crystal & symmetry & case & theory & remark & volume [Å³ per atom] & lab value \\
\hline
Mn2FeNi9 & P4/mmm & - & SevenNet-0 (machine-learned potential) & - & 11.2 & - \\
AlSc$_{4}$N$_{5}$ & Immm & biaxial ε$_{∥}$ = +0.8%, (010) plane & PBEsol & - & 10.8 & - \\
Ca2OF2 & Cmmm & at 3 GPa & PET-OMat-S (machine-learned potential) & - & 14.3 & - \\
cubic lithium bismuthide & - & - & r2SCAN & - & 19.0 & - \\
AlB2N3 & Fmm2 & - & rVV10 & - & 10.5 & - \\
NaLiFe2P2 & P4mm & -1% biaxial strain in the (001) plane & PBEsol & - & 14.6 & - \\
10H-SiC & P3m1 & at 5 GPa & PBE & - & 10.3 & SiC (P3m1) at ambient pressure: volume 10.34 Å³/atom (diffraction) \\
MgS$_{2}$ & P6$_{3}$/mmc & - & rSCAN & - & 20.3 & - \\
Ni$_{2}$Co$_{3}$Si$_{10}$ & I4/mmm & biaxial ε$_{∥}$ = -0.8%, (110) plane & MACE-MPA-0 (machine-learned potential) & - & 13.0 & - \\
SnGaAu & I4mm & - & PBEsol & - & 20.1 & - \\
CoFeO$_{2}$ & P4/mmm & biaxial ε$_{∥}$ = +1.5%, (001) plane & PBEsol & not the ground state & 9.5 & - \\
Rh$_{3}$Co & Cmmm & - & PBEsol & - & 13.2 & - \\
In$_{4}$AuAg$_{3}$N$_{4}$I$_{4}$ & C2 & +1.2% uniaxial deformation along [010] & PET-OMat-S (machine-learned potential) & - & 25.3 & - \\
TiSnPb$_{2}$O$_{6}$ & P4mm & - & MACE-MPA-0 (machine-learned potential) & - & 13.8 & - \\
Hg$_{2}$Pr & P6/mmm & - & PBE & not the ground state & 26.3 & - \\
α-CTa2 & P-3m1 & - & PET-MAD-S 1.6 (machine-learned potential) & - & 13.8 & volume 13.77 Å³/atom (293 K, diffraction) \\
ruthenium & Fm-3m & - & PBE & - & 13.8 & Ru (P63/mmc): volume 13.57 Å³/atom (diffraction) \\
HfWO4 & P4/mmm & -0.75% uniaxial strain along [001] & MACE-MPA-0 (machine-learned potential) & - & 10.8 & - \\
spinel silicon nitride & - & - & SevenNet-l3i5+D3(BJ) (machine-learned potential) & - & 8.3 & Si3N4 (P63/m): volume 10.39 Å³/atom (150 K, diffraction) \\
Sr2ScTaO6 & R-3 & - & PBEsol & - & 13.0 & - \\
breithauptite (nickel antimonide) & P6$_{3}$/mmc & +2% uniaxial deformation along [0001] & MACE-MPA-0 (machine-learned potential) & - & 17.9 & unstrained NiSb (P63/mmc): volume 17.22 Å³/atom (diffraction) \\
hexagonal-diamond germanium & P6$_{3}$/mmc & - & optB88-vdW & - & 24.4 & Ge (Fd-3m): volume 22.63 Å³/atom (diffraction) \\
GaScB$_{2}$N$_{4}$ & P-42m & +1.6% uniaxial deformation along [110] & PBEsol & - & 9.0 & - \\
RuMoCN & P3m1 & - & r2SCAN & - & 10.1 & - \\